[r2SCAN] Hf₂TiGe₂ (hafnium titanium germanide) in P4/mbm, no. 127: E_f = -0.75 eV/atom
[r2SCAN] CaPdGe (calcium palladium germanide) in P2₁/c, no. 14, (010)-oriented surface, 5.7 Å thick: average distance from each atom to its closest neighbor = 2.632 angstrom, slab thickness between the outermost nuclei = 4.134 angstrom, minimum distance between any two atoms = 2.446 angstrom
[PBEsol] Ca₄Se₃ (calcium selenide) in R3̄m, no. 166, (101̄1)-oriented surface, 10.6 Å thick (remark: doubtful: the cells may differ in a second way, such as a distortion that only some of them made, so their differences needn't come from the stated change): DOS within ~0.2 eV of EF = 0.360 states/eV per atom
[r2SCAN+rVV10] CuAu-ordered copper aluminum selenide in P4̄m2, no. 115: calculated largest spacing between adjacent energy levels near the Fermi level = 1.531 eV, calculated HOMO-LUMO gap = 1.531 eV [expt.: CuAlSe2 (chalcopyrite, I-42d): band gap = 2.67 eV]
[PBEsol] ordered Hf₄.₅Ti₀.₅In in P4/mmm, no. 123, zirconium substituting for hafnium (site 2 of 4), on 1 of 18 sublattice sites: substitution energy E_sub = -0.12 eV
[HSE06] ordered AlP₀.₆Sb₀.₄(100) slab in Imm2, no. 44, 6.1 Å thick: calculated band gap = 0.71 eV
[r2SCAN] beta-Ti₃Au in Pm3̄n, no. 223, lead substituting for titanium, on 1 of 24 sublattice sites: substitution energy E_sub = 1.30 eV
[r2SCAN] Mg-Cd-Sc-Ag compound Mg₃CdSc₆Ag₂ in I4mm, no. 107: ρ_calc = 4.264 g/cm³, average distance from each atom to its closest neighbor = 3.003 angstrom, a-axis lattice constant = 4.938 angstrom, cell length c = 21.43 angstrom, average distance from Mg to its 14 nearest neighbors = 3.275 angstrom, average distance from Cd to its 14 nearest neighbors = 3.274 angstrom
[rev-vdW-DF2] SrRu₂GeP in I4mm, no. 107, palladium substituting for ruthenium, on 1 of 10 sublattice sites (remark: doubtful: it includes the strain energy of another functional's geometry): substitution energy E_sub = -0.34 eV
[r2SCAN0] Cd₆HgS₃Te₄ in R3m, no. 160, neutral cadmium vacancy defect (site 1 of 6), 42 atoms/cell: net μ_spin per cell = 0.000 μ_B, highest spin moment of any atom = 0.135 μ_B
[r2SCAN] CsCrTe₂ (cesium chromium telluride) in R3m, no. 160, neutral cesium vacancy defect, 28 atoms/cell: mean outward NN displacement Δr around the defect = -0.068 angstrom, maximum host-atom displacement = 0.165 angstrom
[PBE0-1/3] MgH₆Cu₃O₆Cl₂ in P3̄m1, no. 164 (remark: doubtful): calculated largest spacing between adjacent energy levels near the Fermi level = 6.102 eV
[PET-OMat-S (machine-learned potential)] Ni-Cu-Al compound NiCu₂Al in R3m, no. 160: volume = 12.3 A^3/atom
[r2SCAN+rVV10] chromium oxytrifluoride in P4₁, no. 76: highest spin moment of any atom = 0.933 μ_B
[PBEsol] CdHg2SeTe2 in C2, Ag substituting for Hg (next to 2 Se and 2 Te), 1 in 10 (remark: doubtful): net μ_spin per cell = 0.258 μ_B, highest spin moment of any atom = 0.021 μ_B
[PBEsol+U+SOC] CuInW₂O₈ (copper indium tungsten oxide) in P2, no. 3: calculated largest spacing between adjacent energy levels near the Fermi level = 1.594 eV, calculated HOMO-LUMO gap = 1.594 eV
[optPBE-vdW] Pt4Cu3Al in C2/m, Co substituting for Pt, 1 in 16 (remark: doubtful: it includes the strain energy of another functional's geometry): substitution energy E_sub = 1.09 eV
[HISS] BiGaO3 in Pmc21, (010) surface, 5.9 Å film: valence band maximum below the vacuum level = 6.20 eV
[LDA] Zr4AlN3 in P63/mmc, S substituting for N (site 1 of 2), 1 in 18: DOS within ~0.4 eV of EF = 0.293 states/eV per atom
[HSE06] Zn₂TaN₃ (zinc tantalum nitride) in Cmc2₁, no. 36, (100)-oriented surface, 9.7 Å thick: average distance from each atom to its closest neighbor = 1.931 angstrom, slab thickness between the outermost nuclei = 7.994 angstrom, minimum distance between any two atoms = 1.876 angstrom
[r2SCAN] Sr₂Cu₃O₅ (strontium copper oxide) in Cmmm, no. 65: a-axis lattice constant = 3.923 angstrom, b-axis length = 19.38 angstrom, cell length c = 3.476 angstrom, ρ_calc = 5.603 g/cm³, average distance from each atom to its closest neighbor = 2.053 angstrom, average distance from Sr to its 8 nearest neighbors = 2.623 angstrom [expt.: a = 3.929 Å (290 K, powder X-ray diffraction, on the paper's own axes)]
[HSE06] Ba₈Sb₄OH₂ in I4/mmm, no. 139: calculated largest spacing between adjacent energy levels near the Fermi level = 1.185 eV, calculated HOMO-LUMO gap = 1.185 eV
[HSE03] Ba-Zn-In compound Ba₂ZnIn, (110) film, ~14 Å thick, outermost Ba replaced by Y: work function Φ = 3.49 eV
[v2-sregTM] K₃CrO₈ (potassium chromium oxide) in I4̄2m, no. 121, rubidium substituting for potassium (12-fold site), on 1 of 6 sublattice sites: net μ_spin per cell = 1.985 μ_B, highest spin moment of any atom = 1.132 μ_B